| Compound | Space group | System | Method | Remark | Result | experimental value |
|---|---|---|---|---|---|---|
| SnBSe3 | P1, triclinic | evaluated at temperature T = 300 K | r2SCAN+rVV10 | - | ω at 50% κph accumulation (100 nm grains) 30 cm^-1; ω at 90% κph accumulation (100 nm grains) 141 cm^-1 | - |
| barium metatantalate | C2/m, monoclinic | evaluated at temperature T = 600 K | r²SCAN | - | ω at 50% κph accumulation (100 nm grains) 81 cm^-1; ω at 90% κph accumulation (100 nm grains) 542 cm^-1 | - |
| Ba4Mn3O7(BO3) | Amm2, orthorhombic | evaluated at temperature T = 300 K | r2SCAN+U | - | median heat-carrier MFP 2.4 nm; median heat-carrier speed 2.3 km s⁻¹; median lifetime of the phonons responsible for heat conduction 1.1 ps | - |
| PrZr3F15 | R3m, rhombohedral | - | r²SCAN | - | refractive index for light polarized perpendicular to the c axis 1.560; index of refraction for c-polarized light 1.559 | - |
| L12 Mn3Sb | Pm-3m | - | r²SCAN | - | Raman efficiency dS/dΩ of the most intense line 0 ×10⁻⁹ per cm per sr; sum of the scattering efficiencies of all Raman lines 0 ×10⁻⁹ per cm per sr | - |
| CuV3O8 | P-1, triclinic | - | r²SCAN | - | rms atomic displacement of copper per Cartesian direction at 298 K 0.094 Å; rms atomic displacement of vanadium per Cartesian direction at 298 K 0.079 Å; rms atomic displacement of oxygen per Cartesian direction at 298 K 0.099 Å | - |
| InPS4 | I-4, tetragonal | - | r²SCAN | - | strongest IR peak position 547 cm^-1; absolute infrared intensity of the most intense band 932 km/mol; total infrared intensity 2157 km/mol; ωLO,max 576 cm^-1 | - |
| AgInTeSe | I2_12_12_1, orthorhombic | - | r2SCAN+SOC | The undoped crystal's own electrons and holes change the coefficient by 10 μV/K or more up to 10¹⁸ per cm³ at 600 K and up to 10¹⁹ at 900 K, and the second set's often at heavier doping and lower temperature too. Those values, of which some even have their sign reversed, hang on the gap, and on giving electrons and holes the same relaxation time. r2SCAN usually makes a gap too narrow. HSE06 gives these bands a gap of 0.81 eV | ni(300 K) 1.7e+15 cm^-3; ni(600 K) 2.3e+17 cm^-3; ni(900 K) 1.7e+18 cm^-3 | - |
| LiMo2O5(AsO4) | Pmmn, orthorhombic | - | r²SCAN | - | atomic volume 14.2 Å³/atom | volume = 14.20 Å³/atom (298 K, diffraction) |
| monoclinic lithium zirconium oxide | - | p-type transport | r2SCAN+SOC | - | thermopower at 300 K for a doping level of 1e+18 cm⁻³ 668 μV/K; thermopower at 300 K for a doping level of 1e+19 cm⁻³ 472 μV/K; thermopower at 300 K for a doping level of 1e+20 cm⁻³ 285 μV/K; thermopower at 300 K for a doping level of 1e+21 cm⁻³ 151 μV/K | - |
| Rb2PtAs2 | Cmcm, orthorhombic | p-type transport | r2SCAN+SOC | The undoped crystal's own electrons and holes change the coefficient by 10 μV/K or more up to 10¹⁹ per cm³ at 600 K and up to 10²⁰ at 900 K, and the second set's often at heavier doping and lower temperature too. Those values, of which some even have their sign reversed, hang on the gap, and on giving electrons and holes the same relaxation time. r2SCAN usually makes a gap too narrow. HSE06 gives these bands a gap of 1.15 eV | thermopower at 900 K for a doping level of 1e+18 cm⁻³ -17 μV/K; thermopower at 900 K for a doping level of 1e+19 cm⁻³ 99 μV/K; thermopower at 900 K for a doping level of 1e+20 cm⁻³ 278 μV/K; thermopower at 900 K for a doping level of 1e+21 cm⁻³ 84 μV/K | - |
| YAsS4 | P-1, triclinic | evaluated at temperature T = 600 K | r2SCAN+rVV10 | - | force from third-order IFCs as % of that from second-order IFCs at classical thermal displacements 25; percentage contribution of four-phonon processes to the scattering of heat-carrying phonons 14; percent of lattice heat conduction due to interband phonon tunneling 13 | - |
| Sr2Bi2Ti2OF2 | I4/mmm, tetragonal | - | r²SCAN | without LO-TO splitting | top zone-centre optical mode 464 cm^-1 | - |
| La2HfO5 | C2/c, monoclinic | n-type conduction | r2SCAN+SOC | - | thermopower at 900 K for a doping level of 1e+18 cm⁻³ -632 μV/K; thermopower at 900 K for a doping level of 1e+19 cm⁻³ -434 μV/K; thermopower at 900 K for a doping level of 1e+20 cm⁻³ -242 μV/K; thermopower at 900 K for a doping level of 1e+21 cm⁻³ -92 μV/K | - |
| MnNbO3 | P-1, triclinic | - | HSE06 | - | ε_inf 5.58; n 2.36; double refraction 0.412; reflectivity below the band gap 0.164; αel 8.48 Å³ per formula unit | - |
| dilithium manganese silicate | Pc, monoclinic | evaluated at temperature T = 300 K | r2SCAN+U | - | a-axis κph within one 100 nm crystallite 5.5 W/(m·K); grain-interior phonon thermal conductivity parallel to b at 100 nm grain size 4.2 W/(m·K); c-axis lattice thermal conductivity of a single 100 nm grain 4.9 W/(m·K) | - |